Computed values

MoWNbTa (I4/mmm) | MACE-MPA-0 (machine-learned potential) | bulk modulus 274 GPa
InCoNiSc (F4̄3m) | PET-OMat-S (machine-learned potential) | bulk modulus 115 GPa
Hf2MoFe (Fm-3m) | HSEsol | bulk modulus 177 GPa
Hf2FeCoAl8 (I4/mmm) | DFT (PBEsol) | bulk modulus 123 GPa
Au₂CaSr₃Sb₂ (P4̄m2) | DFT (PBEsol) | bulk modulus 45 GPa
InLaF₆ (Fm3̄m) | DFT (PBEsol) | bulk modulus 75 GPa
Al₄GaInPd₄ (C2/m) | DFT (PBEsol) | bulk modulus 134 GPa
PdNiIr₄La₄ (C2/m) | DFT (PBEsol) | bulk modulus 127 GPa
AlIn₂PSb₂ (P3m1) | DFT (PBEsol) | bulk modulus 52 GPa
GaMg₂AgSe₄ (I4̄2m) | r2SCAN meta-GGA | bulk modulus 53 GPa
MgBa₂Si (Amm2) | SevenNet-0 (machine-learned potential) | bulk modulus 27 GPa
In₅N₂P₂As (R3m) | MACE-MPA-0 (machine-learned potential) | bulk modulus 69 GPa
lithium aluminum disulfide (LiAlS₂) (I4̄2d) | DFT (PBEsol) | bulk modulus 48 GPa
TiRuRhMg (F-43m) | PET-MAD-S 1.6 (machine-learned potential) | bulk modulus 152 GPa
Al₄Ga₂AsSb₅ (P3m1) | DFT (PBEsol) | bulk modulus 55 GPa
Au₄MnHf (P4/mmm) | HSE06 hybrid DFT | bulk modulus 142 GPa
strontium pyroniobate (Sr₂Nb₂O₇) (C2/m) | DFT (PBEsol) | bulk modulus 83 GPa
pyrite platinum diphosphide | DFT (PBEsol) | bulk modulus 197 GPa
ZrS2 (Fd-3m) | DFT-LDA | bulk modulus 44 GPa [measured: ZrS2 (P-3m1): bulk modulus = 32.7 GPa (powder, synchrotron XRD without pressure medium)]
C₂SiGe₃ (Cm) | PET-OMAD-S (machine-learned potential) | bulk modulus 121 GPa
IrMoNbTi (F4̄3m) | DFT (PBEsol) | bulk modulus 245 GPa
In₃Zn₂ (P3̄m1) | DFT (PBEsol) | bulk modulus 47 GPa
AgZnPO4 (I-4) | SevenNet-0 (machine-learned potential) | bulk modulus 69 GPa
Ga₃Ag₂Ba (P6/mmm) | PET-OMat-S (machine-learned potential) | bulk modulus 54 GPa